First-principles data

FeGe2 (space group Fmmm, No. 69), +2% (110) biaxial strain, out-of-plane dimension fixed by PBE (remark: doubtful: the run may have ended in a false, metastable or unconverged electronic or spin state) -> electronic DOS in a window of about ±0.4 eV centered on the Fermi energy 0.487 states/eV per atom, largest local magnetic moment (spin contribution) 1.393 μB [experimental value: unstrained FeGe2 (tetragonal Al2Cu type, I4/mcm): ordered moment = 1.2 μB (for Fe)]
RhCoCuNi (space group Pmm2), Pmm2 order with 100% unlike pairs by PBE -> electronic DOS in a window of about ±0.4 eV centered on the Fermi energy 1.226 states/eV per atom, spin polarisation near the Fermi level -55.01 %, largest local magnetic moment (spin contribution) 1.959 μB, energy per atom referenced to the Pmm2-ordered phase with 50% unlike pairs -29.07 meV/atom